First-principles data

MgIrAsO6 (P-31c) / r²SCAN / magnitude of C_Q(As): 21.0 MHz / highest ν_NQR(As): 10.5 MHz / electric field gradient V_zz at O: -9.34 ×10²¹ V/m² / η of the EFG at O: 0.65 / magnitude of C_Q(O): 5.78 MHz / highest ν_NQR(O): 1.62 MHz
BiCuO2 (bismuth copper oxide) (Immm) / r2SCAN shifted to the HSE06 gap / a-axis refractive index at 589 nm: 2.55 / index of refraction along b at a wavelength of 589 nm: 3.04 / RI at 589 nm (along c): 2.57
Ca2Ni4InAs3 (calcium nickel indium arsenide) (P-4m2) / r²SCAN / number of electrons in occupied 3d states per Ni atom: 9.0 / DOS-weighted average of E − E_F over occupied Ni 3d states: -1.88 eV / number of electrons in occupied 5s states per In atom: 1.3 / DOS-weighted average of E − E_F over occupied In 5s states: -6.13 eV / number of electrons in occupied 5p states per In atom: 2.4 / number of electrons in occupied 4s states per As atom: 1.7
beta-TlB3O5 / r²SCAN / volume: 12 Å^3/atom [experiment: volume = 12.18 Å³/atom (diffraction)]
Ca2PtScO6 (calcium platinum scandium oxide) (P21/c) / HSE06 / computed E_gap: 0.5 eV
SrMgRhGe2 (strontium magnesium rhodium germanide) (I-4m2) / r²SCAN / ε′(633 nm): 3.5 / imaginary dielectric function ε_2(633 nm): 9.7
Ba-Au-Zn compound BaAu2Zn3 (C2/m) / r²SCAN / absorptive part of the interband relative permittivity at 0.5 eV: 89 / absorptive part of the interband relative permittivity at 0.75 eV: 68 / absorptive part of the interband relative permittivity at 1 eV: 45 / absorptive part of the interband relative permittivity at 1.25 eV: 34 / absorptive part of the interband relative permittivity at 1.5 eV: 23 / absorptive part of the interband relative permittivity at 2 eV: 15
Zr4Cr4MnFe3 (Amm2) / r²SCAN / average Bader charge of Zr: 1.22 e / average Bader charge of Cr: -0.37 e / average Bader charge of Mn: -0.52 e / average Bader charge of Fe: -0.96 e
Nb-Rh-Cu compound NbRh2Cu (P4/mmm) / r²SCAN / unscreened Drude plasma frequency ħω_p: 3.79 eV / smallest principal value of unscreened ħω_p: 3.53 eV / ħω of the lowest plasmon: 9.59 eV / solar absorptivity of the opaque material: 39 % / fraction of daylight transmitted by a 10-nm-thick film: 7 % / spectral extent of optical hyperbolicity: 0.00 eV
Mn9Fe4Ga11 (Cmmm) / r²SCAN / computed E_gap: 0.0 eV
Cu2Nb3S6 (copper niobium sulfide) (P3m1) / r2SCAN+rVV10 / Cu–S nearest-neighbor distance: 2.18 angstrom / Nb–S nearest-neighbor distance: 2.46 angstrom
La3AlGe (lanthanum aluminum germanide) (C2/m) / r²SCAN / electric field gradient V_zz at Al: -0.77 ×10²¹ V/m² / η of the EFG at Al: 0.76 / magnitude of C_Q(Al): 2.75 MHz / highest ν_NQR(Al): 0.756 MHz / electric field gradient V_zz at Ge: -2.69 ×10²¹ V/m² / η of the EFG at Ge: 0.25